Q: What does MS-B86bl give for RbMgSb (No. 129)?
A: The volume is 35.9 Å^3/atom.

Task: estimate the r²SCAN result for PtPd$_{2}$Cd (No. 123).
Answer: N(E) within ~0.2 eV of E$_{F}$ 0.818 states/eV per atom and average v$_{F}$ 3.935 10⁵ m/s

Q: What does HSE06 give for MgNa$_{2}$SiSe$_{4}$ (No. 121)?
A: The volume is 27.6 Å^3/atom.

Task: estimate the HISS result for AlB2-type CaSi2 (P6/mmm) (remark: without LO-TO splitting).
Answer: maximum zone-center phonon frequency (no LO-TO splitting) 482 cm⁻¹
In experiments on CaSi2 (layered Zintl phase, R-3m), the highest zone-centre phonon is 415 cm⁻¹ (powder, Raman spectroscopy).

Q: What does PBEsol+DMFT give for CsNaMoCl6 (P312)?
A: The largest local d moment surviving at long times in the paramagnet is 1.866 μ_B and the largest instantaneous d-electron local moment is 2.258 μ_B.

Q: What does CAM-B3LYP give for Rb$_{2}$TiCl$_{6}$ (rubidium hexachlorotitanate(IV)) (No. 164)?
A: The calculated E$_{g}$^dir is 6.464 eV.

Q: What does sX-LDA give for ZrSn$_{2}$S$_{3}$Se$_{3}$ (No. 156) (+1.5% uniaxial strain along [11-20])?
A: The volume is 23.9 Å^3/atom.

Q: What does PET-OMAD-S (machine-learned potential) give for Ag$_{5}$Cu$_{3}$ (No. 123)?
A: The B$_{0}$ is 127 GPa.

Task: estimate the PBEsol result for NiCu$_{2}$Al (No. 139) (remark: without LO-TO splitting).
Answer: maximum zone-center phonon frequency (no LO-TO splitting) 312 cm⁻¹

Task: estimate the PBEsol result for Ag$_{6}$InSb (No. 187).
Answer: volume 18.2 Å^3/atom

Q: What does r2SCAN+D3(BJ)-ATM give for MgAl$_{2}$GeO$_{6}$ (No. 146) (remark: doubtful: it includes the strain energy of another functional's geometry)?
A: The E$_{f}$ is -2.84 eV per atom.

Q: What does PET-OMAD-S (machine-learned potential) give for ZrMo2O8 (C2/c) (-2.25% uniaxial strain along [001])?
A: The volume is 12.8 Å^3/atom.
Measurements on unstrained ZrMo2O8 (C2/c) find a volume of 13.00 Å³/atom (diffraction).

Task: estimate the r²SCAN result for SrBrCl (No. 123) (2 + 2 superlattice).
Answer: volume 31.2 Å^3/atom

Task: estimate the MS0 result for Zr$_{2}$AuB$_{2}$ (No. 65).
Answer: calculated bandgap 0.00 eV

Q: What does vdW-DF2 give for TaZn$_{2}$Si (No. 123) (remark: doubtful: it relaxed to a cell whose proportions differ from the given one's by over 8%)?
A: The N(E) within ~0.2 eV of E$_{F}$ is 0.504 states/eV per atom, the average v$_{F}$ is 5.443 10⁵ m/s, the orientationally averaged unscreened plasma frequency is 5.542 eV, the Drude ħω_p (ab-plane component) is 5.678 eV, the Drude plasma energy ħω_p along the c axis is 5.259 eV and the orientationally averaged ρλ figure of merit is 10.68 10⁻¹⁶ Ω m².

Task: estimate the PBEsol result for La$_{2}$InGe (No. 123).
Answer: B$_{0}$ 61 GPa